Calculated properties

At the DFT-r2SCAN level, chalcopyrite zinc silicon phosphide [I-42d, No. 122] ((001) plane strained biaxially by +0.5%) shows an a-axis lattice constant of 5.400 angstrom, a cell parameter along the c axis of 10.41 angstrom, a volumetric mass density of 3.401 g/cm^3, an average nearest-neighbor distance of 2.284 angstrom, a shortest center-to-vertex distance in the Zn coordination polyhedron of 2.367 angstrom and a longest Zn bond length in the first coordination shell of 2.367 angstrom. Experiment gives unstrained ZnSiP2 (I-42d) a = 5.4, c = 10.44 Å. Experiment gives unstrained ZnSiP2 (chalcopyrite, I-42d) a density of 3.35 g/cm³ (pycnometric).

At the DFT-HSE06 level, MgZn4O5 [C2/m, No. 12] shows an a-axis lattice constant of 9.989 angstrom, a b-axis length of 3.015 angstrom, a cell parameter along the c axis of 7.378 angstrom, a volumetric mass density of 6.283 g/cm^3, an average nearest-neighbor distance of 2.119 angstrom and a β angle of the conventional unit cell of 119.5 degrees.